Computed values

SeTeZr (space group P3m1, no. 156), neutral antisite Se on the Zr sublattice (SeZr), calculated in a cell of 27 atoms | PBE+D3(BJ) | mean radial shift ⟨Δr⟩ of the defect's first neighbours (negative if inward): 0.059 angstrom | maximum change in position of a host atom: 0.228 angstrom
Fe$_3$Ta (space group Fm$\bar{3}$m, no. 225) | r2SCAN meta-GGA | near-Fermi-level density of states (DOS, window half-width ≈ 0.4 eV): 0.650 states/eV per atom | spin polarisation in the vicinity of the Fermi level: 5.09 % | G$_{VRH}$: 67.72 GPa | VRH Young's modulus: 179.8 GPa | maximum atom-resolved spin moment: 2.835 μ_B | ΔH$_{mix}$ from the Im$\bar{3}$m end members Ta and Fe: -11.71 meV per atom
InNi$_2$Sc$_2$(100) (space group P4/mbm, no. 127), 10.6 Å thick layer | DFT (PBEsol) | work function φ: 3.35 eV
Ru4GeSi3 (space group R3), neutral Ge vacancy, 32-atom cell, from the pure elements | DFT (PBE) (remark: doubtful: it includes the strain energy of another functional's geometry) | ΔE$_f$: 2.01 eV
N$_3$TaTiZr (space group P3m1, no. 156), W-on-Ta substitution (WTa), 1 out of 4 | vdW-DF-C09 (remark: doubtful: it includes the strain energy of another functional's geometry) | energy of substitution: 1.91 eV
CdHg$_2$Te$_3$ (space group P3m1, no. 156) | r2SCAN meta-GGA | enthalpy of formation: -0.31 eV per atom
CO$_2$, (0001)-oriented film, ~8 Å thick | DFT (PBEsol) | ionisation energy: 9.22 eV
MgTe$_3$Zn$_2$, (100)-oriented film, ~11 Å slab cut parallel to the {110} planes of the cubic parent structure | HSE06 hybrid DFT | ionisation energy: 5.90 eV
pyrite-type As$_2$Pd, Au-on-Pd substitution (AuPd), 1 out of 8 | DFT (PBEsol) | near-Fermi-level density of states (DOS, window half-width ≈ 0.4 eV): 0.259 states/eV per atom
BN (space group P-6m2), sheet, 2 layers | HSE06@PBE | computed direct gap E$_g$,dir: 5.955 eV [experimental value: BN (hexagonal (layered), P63/mmc): smallest direct gap = 6.42 eV (film, 300 K, photocurrent excitation spectroscopy)]
ordered Sc$_{0.6}$In$_{0.4}$N (space group C2/m, no. 12) | PET-OMat-S+D3(BJ) (machine-learned potential) | G$_{VRH}$: 119.6 GPa | VRH Young's modulus: 295.6 GPa
Au$_4$Ti(001) (space group I4/m, no. 87), 5.9 Å thick layer | DFT (PBEsol) | mean nearest-neighbour (NN) spacing: 2.780 angstrom | distance between the top and bottom atomic planes of the slab: 3.954 angstrom | shortest nearest-neighbor distance: 2.710 angstrom
zinc-blende GaAs (space group F-43m) | LAK | computed VBM–CBM gap: 1.45 eV [experimental value: band gap = 1.4 eV (300 K)]
CoNi$_2$Si$_6$(001) (space group Immm, no. 71), 22.6 Å thick layer | PET-OMat-S (machine-learned potential) | surface energy per unit area: 1.32 J m-2
ordered W$_{0.5}$Mo$_{0.5}$SSe (space group Cm, no. 8), two-dimensional crystal, 1L | LDA (VWN) | m$_e$*: 0.43 m0
ordered Ge$_{0.75}$Sn$_{0.25}$ (space group P3m1, no. 156), As-on-Ge substitution (AsGe) (next to 1 Ge and 3 Sn), 1 out of 27 | DFT (PBE) | cell length a: 4.224 angstrom | unit-cell parameter c: 6.981 angstrom | ⟨d⟩ from the doped site to its 4 NNs: 2.650 angstrom | atomic volume change ΔΩ/Ω$_0$: 0.335 %
PPt$_5$Zn (space group P4/mmm, no. 123), neutral antisite Zn on the Pt sublattice (ZnPt) (12-fold site), calculated in a cell of 28 atoms | DFT (PBE) | mean radial shift ⟨Δr⟩ of the defect's first neighbours (negative if inward): -0.017 angstrom | maximum change in position of a host atom: 0.069 angstrom
GaSbSe$_2$Te (space group R3m, no. 160), two-dimensional crystal, 2-layer | PBE+D3(BJ) | N(E$_F$): 0.158 states/eV per atom
In$_3$NP$_2$(11$\bar{2}$0) (space group P3m1, no. 156), 3.9 Å thick layer | r2SCAN+D4 | electron affinity: 3.71 eV
ordered PtGe$_{0.5}$Si$_{0.5}$(100) (space group Pmn2$_1$, no. 31), 3.7 Å thick layer | DFT (PBE) | work function φ: 4.84 eV
β-N$_4$Si$_3$, O-on-N substitution (ON) (site 1 of 2), 1 out of 16 | DFT (PBE) | computed ε(lowest unoccupied) − ε(highest occupied): 0.000 eV
HfOS(001) (space group P2$_1$3, no. 198), 11.3 Å thick layer | PBE0@PBE | computed VBM–CBM gap: 4.03 eV
CaMg$_2$Sb$_2$(10$\bar{1}$1) (space group P$\bar{3}$m1, no. 164), 7.1 Å thick layer | HSE06 hybrid DFT | electron affinity: 3.51 eV
In3GaSe4 (space group Pm), sheet, 2 layers | r2SCAN+D3(BJ) (remark: doubtful) | electron affinity: 4.56 eV